Within PET-OMAD-S (machine-learned potential), PbSnSSe [R3m] is found to have a volume of 33.1 Å^3/atom. PtPd2 [Fmmm] was studied in WC (remark: doubtful), where its mean density of states in a window of roughly ±0.4 eV centred on E_F equals 1.560 states/eV per atom. TiTaVSi6 [P2] ((001) in-plane biaxial strain of -3%) was studied in r2SCAN, where its lattice parameter a equals 4.522 Å, its lattice constant b equals 6.285 Å, its c-axis length equals 4.698 Å, its mass density equals 6.346 g/cc, its avg. NN distance r_NN equals 2.452 Å and its shortest Ta nearest-neighbour distance equals 2.538 Å. CuCo2Ni3 [C2/m] was studied in MACE-MPA-0 (machine-learned potential), where its B_0 equals 196 GPa. V2OTeI2 [P4mm] was studied in rev-vdW-DF2, where its mean density of states in a window of roughly ±0.2 eV centred on E_F equals 0.925 states/eV per atom. SnCdO2 [P4mm] was studied in r2SCAN (remark: doubtful: it includes the strain energy of another functional's geometry), where its formation enthalpy equals -1.11 eV per atom. Within PBE, BaSr2Ti3O9 [P-3m1] (+1% biaxial strain in the (0001) plane) is found to have a lattice parameter a of 5.677 Å, a c-axis length of 6.838 Å, a mass density of 5.222 g/cc, an avg. NN distance r_NN of 2.154 Å, a shortest O nearest-neighbour distance of 1.993 Å and a largest O–ligand distance in the first coordination shell of 2.001 Å. Within PBEsol, Sr2CoAg [P4/mmm] is found to have a mean density of states in a window of roughly ±0.2 eV centred on E_F of 1.181 states/eV per atom, a mean magnitude of the group velocity on the Fermi surface of 2.158 10⁵ m/s, a spin polarization near E_F of -64.71 % and a maximum site-projected spin moment of 1.176 μ_B. Na2PdI6 [I4/mmm] was studied in PBE, where its volume equals 37.5 Å^3/atom. HgTe [P3221] (+2% biaxial strain in the (0001) plane) was studied in PBE+D3(BJ)-ATM+SOC, where its strain energy E_s equals 2.698 meV per atom and its average in-plane stress (tensile positive) equals 0.686 GPa. Within PBEsol, TaVSe5 [P2/m] is found to have a mass density of 5.526 g/cc, an avg. NN distance r_NN of 2.427 Å, a lattice parameter a of 4.939 Å, a lattice constant b of 4.854 Å, a c-axis length of 15.71 Å and an interaxial angle β in the conventional cell of 90.04 °. Within PBE+D3(BJ), phosphorus [Cmce] ((010) in-plane biaxial strain of +1.6%) is found to have a volume of 18.2 Å^3/atom. Measurements on unstrained P (Cmce) find a volume of 19.03 Å³/atom (293 K, diffraction).